Computed values

r²SCAN+rVV10 predicts that pyrite-type CoPS has a bulk modulus of 164 GPa.

r²SCAN+rVV10 predicts that monoclinic ZnAs2 has a bulk modulus of 63 GPa. In the lab, it shows a bulk modulus of 56 GPa.

r²SCAN+rVV10 gives Cs2Na4Zn2O5 [P42/mnm] a bulk modulus of 48 GPa.

r2SCAN predicts that CaPrNi2O6 [Pmn21] has a bulk modulus of 184 GPa.

r²SCAN+rVV10 gives MgAl2Te4 [I-4] a bulk modulus of 32 GPa.

r2SCAN gives hexagonal V2N a bulk modulus of 287 GPa.

r²SCAN+rVV10 gives In2TeSe [P-6m2] a bulk modulus of 25 GPa.

r²SCAN+rVV10 predicts that LiGeCl3 [R3c] has a bulk modulus of 14 GPa.

r2SCAN predicts that Ti4VBi2 [I4/mcm] has a bulk modulus of 71 GPa.

r²SCAN+rVV10 gives sphalerite-type CdSe a bulk modulus of 54 GPa. Experimentally, CdSe (P63mc) has a bulk modulus of 55 GPa.

r²SCAN+rVV10 gives Rb2PtTe2 [Immm] a bulk modulus of 27 GPa.

r²SCAN+rVV10 predicts that Na6OTe2 [Fm-3m] has a bulk modulus of 22 GPa.

r²SCAN+rVV10 predicts that KTi3Bi5 [P6/mmm] has a bulk modulus of 35 GPa.

r²SCAN+rVV10 predicts that InAlBi2 [I-42d] has a bulk modulus of 42 GPa.

r2SCAN predicts that CaHoNi2As2 [P63/mmc] has a bulk modulus of 97 GPa.

r2SCAN gives BaGe7P12 [R-3] a bulk modulus of 50 GPa.

r²SCAN+rVV10 predicts that GaAl4Sb5 [Imm2] has a bulk modulus of 57 GPa.

r2SCAN predicts that L10 FePt [P4/mmm] has a bulk modulus of 218 GPa. In experiments on FePt (L1_0 tetragonal, P4/mmm), the bulk modulus is 231 GPa (300 K, high-pressure synchrotron powder XRD).

r²SCAN+rVV10 predicts that CdZnTeSe [R3m] has a bulk modulus of 53 GPa.

r²SCAN+D4 gives H2S [Pbcm] a bulk modulus of 7 GPa.

r2SCAN gives Al2TeS2 [Cc] a bulk modulus of 35 GPa.

r²SCAN+rVV10 predicts that LaTh3N4 [Cmmm] has a bulk modulus of 175 GPa.

r2SCAN gives AlB2-type TiB2 [P6/mmm] a bulk modulus of 261 GPa. As measured, it has a bulk modulus of 256 GPa (hexagonal, from single-crystal elastic constants).

r2SCAN gives ErTiSi [P4/nmm] a bulk modulus of 99 GPa.

r2SCAN predicts that FeAlSi [Fddd] has a bulk modulus of 143 GPa.

r2SCAN predicts that LaCu [Pnma] has a bulk modulus of 53 GPa.

r2SCAN gives Sc6MgNi2 [Immm] a bulk modulus of 68 GPa.

r2SCAN gives Ta5NiRu6 [Immm] a bulk modulus of 259 GPa.

r2SCAN predicts that Sr5Mn2N6 [C2/c] has a bulk modulus of 80 GPa.

r2SCAN predicts that Na6CeO5 [I4mm] has a bulk modulus of 66 GPa.

r2SCAN gives Sr3CaS4 [Cmmm] a bulk modulus of 54 GPa.

r2SCAN gives Er2Tc3Os [P63/mmc] a bulk modulus of 196 GPa.